Computed values

We ran LDA on CaCdAsCl (R-3m, #166) and found that its calculated smallest direct gap is 0.943 eV. When Pb3PtS7Te (R3m) is calculated with PBEsol (remark: doubtful: the gap is so narrow that the bands may be crossed or inverted), the calculated smallest direct gap is 0.119 eV. When Na₂HgSnS₃Te (Cm, #8) is calculated with r2SCAN50, the calculated smallest direct gap is 4.094 eV. When MgZnO₂ (P-4m2, #115) (-2% biaxial strain in the (001) plane) is calculated with HSE06, the calculated smallest direct gap is 3.425 eV. In the lab, MgZnO2 (alloy, P63mc) shows a band gap of 4.5 eV (film). When SrMgHgN₂ (I4mm, #107) is calculated with PBEsol (remark: doubtful: the gap is so narrow that the bands may be crossed or inverted), the calculated smallest direct gap is 0.568 eV. We ran HSE06 on CuFe₂IO₆ (R3, #146) and found that its calculated smallest direct gap is 2.340 eV and its largest spin moment on one atom is 4.048 μB. We ran HSE06 on Zn2SSe (P3m1) (+2.25% uniaxial strain along [0001], other dimensions held) and found that its calculated smallest direct gap is 2.498 eV. When Al3GaS4Te2 (Cm) is calculated with r2SCAN, the calculated smallest direct gap is 0.485 eV. We ran HSE06+D3(BJ) on As₂SSe₂ (R-3m, #166) (-2.25% biaxial strain in the (0001) plane) and found that its calculated smallest direct gap is 0.922 eV. When H2AlCl5 (P1) is calculated with r2SCAN+D3(BJ), the calculated smallest direct gap is 6.082 eV. When Pb₂HgSn₃Se₆ (C2/m, #12) (-1% uniaxial strain along [010]) is calculated with r2SCAN, the calculated smallest direct gap is 0.555 eV. We ran DD-RSH-CAM on SrAl₂O₄ (Fd-3m, #227) and found that its calculated smallest direct gap is 7.336 eV. When SrAl2O4 (P21) is measured, the optical gap is 6.5 eV (onset of fundamental absorption in VUV spectra). We ran HSE06 on Ag₂B₂TeS₂Se (C2, #5) (+2.4% biaxial strain in the (001) plane) and found that its calculated smallest direct gap is 2.297 eV. When SnSi₇ (Cm, #8) is calculated with GFN1-xTB (tight binding), the calculated smallest direct gap is 0.491 eV. We ran HSE06 on ScNbO₄ (C2/m, #12) and found that its calculated smallest direct gap is 5.407 eV. Experimentally, ScNbO4 (P2/c) has an optical gap of 4.8 eV (from a fit with excitons, not a Tauc plot, at room temperature, by diffuse reflectance, on a powder). We ran HSE06 on 4H-SiC (-1.5% biaxial strain in the (11-20) plane) and found that its calculated smallest direct gap is 4.410 eV. In experiments on unstrained SiC (3C, F-43m), the smallest direct gap is 6.0 eV (298 K).